First-principles data

B3LYP run on lanthanum scandate (LaScO3) in P3m1, #156 finished: computed direct band gap = 5.545 eV; vs measured: LaScO3 (Pnma): band gap 6.0 eV (onset of optical conductivity)
DFT-LDA run on CuNb in Pm-3m, #221 finished: ⟨vF⟩ = 4.228 10⁵ m/s
GGA-PBEsol run on carbon dioxide (CO2) in Ima2, #46, biaxial ε∥ = +2%, (010) plane finished: distance from C to its farthest first-shell neighbor = 1.416 Å, out-of-plane strain normal to (010) = -2.483 %
GGA-PBE run on sodium metaphosphate (NaPO3) in R-3c, #167, biaxial ε∥ = +1.5%, (0001) plane finished: computed bandgap = 3.42 eV
GGA-PBEsol run on AgErSn in F-43m, #216 finished: net magnetic moment μ = 0.88 μB per atom
WC run on AlGa2N3 in P3m1, #156 finished: computed direct band gap = 2.630 eV; vs measured: AlGa2N3 (alloy, P63mc): band gap 4.09 eV (film, photoluminescence peak)
DFT-LDA run on AlGa4P5 in R3m, #160, biaxial ε∥ = -0.75%, (0001) plane finished: hole effective mass (harmonic mean over directions) = 0.237 mₑ, E(ε) − E(0) = 1.535 meV atom⁻¹, average in-plane stress (σxx + σyy)/2 (tensile > 0) = -1.571 GPa
MACE-MPA-0 (machine-learned potential) run on LaLi2Sn in Fm-3m, #225 finished: K0 = 52 GPa
GGA-PBEsol run on AlInO6Sc2 in R3, #146, under 4 GPa pressure finished: computed direct band gap = 4.008 eV
GGA-PBE run on Cd2MgO3 in P-3m1, #164, +2% (0001) biaxial strain, out-of-plane dimension fixed finished: E(ε) − E(0) = 8.241 meV atom⁻¹, average in-plane stress (σxx + σyy)/2 (tensile > 0) = 5.413 GPa
PBE+D3 run on CdO2Pb, isolated sheet, under an in-plane biaxial strain of -2% (remark: doubtful) finished: IP = 3.99 eV
HSE run on PtS4Sn in P2/m, #10 finished: computed bandgap = 1.34 eV
GGA-PBE run on Sn2GeTe3 in P-3m1, -2% biaxial strain in the (11-20) plane finished: average in-plane stress (σxx + σyy)/2 (tensile > 0) = -1.711 GPa
PET-MAD-S 1.6 (machine-learned potential) run on GaInSc2Se6 in P-3m1, #164 finished: heat of formation = -1.03 eV atom⁻¹
GGA-PBE run on CoNiSi4 in C2/m, #12, biaxial ε∥ = -3%, (010) plane (remark: doubtful) finished: E(ε) − E(0) = 25.27 meV atom⁻¹
r²SCAN run on Pd2SeTe in P-6m2, #187, +2% (0001) biaxial strain, out-of-plane dimension fixed finished: mean density of states in a window of roughly ±0.2 eV centred on EF = 0.558 states/eV per atom
r²SCAN run on Ge3Ru4Si in R3, #146 finished: cell volume per atom = 14.0 Å^3/atom
GGA-PBE run on Ti5VC6 in C2/m finished: heat of formation = -0.88 eV atom⁻¹
DFT-LDA run on CN2Nb2W in I4mm, #107 (remark: doubtful: it includes the strain energy of another functional's geometry) finished: heat of formation = -0.76 eV atom⁻¹
GW (G0W0@PBE) run on Cs2IBr in Fm-3m finished: computed direct band gap = 6.250 eV
MACE-MPA-0 (machine-learned potential) run on Ta3NbN4O4 in Cm finished: K0 = 193 GPa
DFT-LDA run on zinc-blende ZnS in F-43m, #216 finished: Hill-averaged Poisson ratio = 0.312, aggregate compressional wave velocity VP = 5.625 km s⁻¹, S-wave velocity of the polycrystalline material = 2.938 km s⁻¹, Debye temperature derived from elastic moduli = 368.6 K; vs measured: Poisson's ratio 0.29 (sphalerite, CVD material), longitudinal speed of sound 5.51 km/s (β), transverse speed of sound 2.78 km/s (from the shear modulus and density), Debye temperature 339 K (calorimetric, low-temperature heat capacity)
GGA-PBE run on O8SiSn6 in P63mc, #186, uniaxial ε_[0001] = +1%, ε⊥ = 0 finished: computed bandgap = 1.88 eV
GGA-PBE run on MoNb in Cmmm, #65, +2.25% [010]/[100] shear strain finished: lowest optical phonon frequency at Γ (imaginary shown as negative) = 189.8 1/cm
WC run on TaTi2C2Si in P-6m2 finished: mean density of states in a window of roughly ±0.4 eV centred on EF = 0.366 states/eV per atom
PBEsol+SOC run on Ge2TaTi in Pmm2, #25 finished: mean density of states in a window of roughly ±0.2 eV centred on EF = 0.461 states/eV per atom, ⟨vF⟩ = 5.863 10⁵ m/s
MACE-MPA-0 (machine-learned potential) run on Cr2AlC MAX phase in P63/mmc finished: cell volume per atom = 11.1 Å^3/atom
PW91 run on TiSi in Cmmm finished: mean density of states in a window of roughly ±0.2 eV centred on EF = 0.543 states/eV per atom
r²SCAN run on Sr2MgGe2O7 in P-421m (remark: doubtful) finished: hole effective mass (harmonic mean over directions) = 6.330 mₑ
PET-MAD-S 1.6 (machine-learned potential) run on Al4Ga4P7Sb in Pm, #6 finished: cell volume per atom = 21.3 Å^3/atom
SCAN run on Sn3Si in P3m1 finished: cell volume per atom = 31.0 Å^3/atom
GGA-PBE run on w-aluminum nitride finished: GH = 121.4 GPa, Young's modulus (Voigt–Reuss–Hill average) = 301.5 GPa, C11 = 375.3 GPa, C12 = 127.8 GPa, C13 = 97.59 GPa; vs measured: shear modulus 131 GPa (ceramic, average over several tests, plate impact tests), Young's modulus 300 GPa (ceramic, 95% purity, zero open porosity), C11 410 GPa, C12 149 GPa, C13 99 GPa